Calculated properties

We ran PBEsol on TiWO5 [Pm] (ε_[001] = -3.6%, uniaxial) and found that its energy difference ΔE with respect to the unstrained lattice is 9.660 meV per atom and its uniaxial stress σ (positive in tension) is -7.185 GPa.
As measured, CsBr (CsCl type, Pm-3m) at ambient pressure has a static permittivity of 6.5 (at 970 kHz). We ran PBE on rock-salt CsBr [Fm-3m] (at 1 GPa) and found that its static dielectric constant κ is 5.
When Ag2S [Cmcm] is calculated with PBE, the G_VRH is 8.32 GPa, the modulus of elasticity (Hill average) is 22.45 GPa, the Poisson's ratio (Hill) is 0.350, the longitudinal acoustic velocity (polycrystalline average) is 2.433 km/s and the speed of sound (shear waves, polycrystal) is 1.169 km/s.
Experimentally, Cs2SnCl6 (Fm-3m) has an optical gap of 4.4 eV (cubic vacancy-ordered perovskite, powder, optical absorption). When vacancy-ordered double perovskite Cs2SnCl6 is calculated with HSE06@PBE, the calculated energy band gap is 4.0 eV.
We ran PET-OMAD-S (machine-learned potential) on Na5AuO2S [P4/mmm] (-2.4% biaxial strain in the (001) plane) and found that its volume per atom is 19 Å³/atom.
When Sr2Ta2Ir4Ga [C2/m] is calculated with PET-MAD-S 1.6 (machine-learned potential), the K0 is 109 GPa.
We ran PBEsol on ordered Mg0.5Zn0.5O [Pmmn] (biaxial ε∥ = +2%, (010) plane) and found that its longest Zn bond length in the first coordination shell is 2.194 Å and its εzz (z normal to the (010) plane) is -1.702 %.
We ran WC on TaRuCN [P3m1] and found that its density of states N(E) averaged over approximately EF ± 0.4 eV is 0.541 states/eV per atom.
We ran PBE on ordered Hf0.5Ti0.5O2 [P-4m2] (remark: doubtful) and found that its hole effective mass mh* harmonically averaged over directions is 1.255 m_e.
We ran RPBE on a two-dimensional crystal of ZrNBr (biaxial in-plane strain ε = +1%) and found that its VBM depth below vacuum is 6.4 eV.
When GdCoPd12 [Fm-3c] is calculated with PBE+U, the magnetic moment per atom is 0.2 Bohr magnetons per atom.
We ran PBE on CdPtCl6 [R-3] and found that its K0 is 37 GPa.
When AlBN2 [R3m] is calculated with LDA, the relative permittivity εr (electronic contribution, averaged over directions) is 4.824, the static refractive index n(0) averaged over directions is 2.196 and the birefringence n∥ − n⊥ relative to the optic axis is -0.011.
We ran PBEsol on In3GaP4 [Cm] and found that its volume per atom is 24 Å³/atom.
When CSi3 [P3m1] is calculated with GFN1-xTB (tight binding), the G_VRH is 62.67 GPa, the modulus of elasticity (Hill average) is 159.1 GPa, the C11 is 190.0 GPa, the C12 is 60.35 GPa, the C13 is 68.01 GPa and the C33 is 281.0 GPa.
We ran r2SCAN on ZrTiV2N4 [P2/m] (remark: doubtful) and found that its ΔHf is -1.5 eV/atom.
We ran PBE on SrPbF4 [R-3m] (biaxial ε∥ = -1%, (0001) plane) and found that its calculated energy band gap is 4.6 eV.
When gamma-TiCu is calculated with r2SCAN, the density of states N(E) averaged over approximately EF ± 0.2 eV is 0.580 states/eV per atom and the mean Fermi velocity ⟨vF⟩ is 3.928 10⁵ m/s.
We ran r2SCAN on MoHfP2 [P-3m1] (ε_[11-20] = +3.6%, uniaxial) and found that its density of states N(E) averaged over approximately EF ± 0.2 eV is 0.422 states/eV per atom.
We ran revPBE+D3(BJ) on ordered Sn0.5Ge0.5O2 [Pmn2_1] (ε_[100] = +4.5%, uniaxial) and found that its calculated minimum direct band gap is 0.724 eV.
When a two-dimensional crystal of Sb8Se6Te5S (biaxial in-plane strain ε = +3%) is calculated with LDA, the hole effective mass mh* harmonically averaged over directions is 0.276 m_e, the energy difference ΔE with respect to the unstrained lattice is 9.259 meV per atom and the mean in-plane 2D stress (positive = tensile) is 2.137 N/m.
When HfNi2Si2 [I4/mmm] is calculated with r2SCAN (remark: doubtful: it includes the strain energy of another functional's geometry), the ΔHf is -0.8 eV/atom.
We ran PBE on Na4MgAu [I422] ((110) biaxial strain, ε∥ = +3%, ε⊥ = 0) and found that its calculated energy band gap is 0.0 eV.
We ran MACE-MPA-0 (machine-learned potential) on WCo2Cu [P3m1] and found that its minimum optical phonon frequency ω_min at the Γ point (imaginary modes negative) is 70.93 cm-1.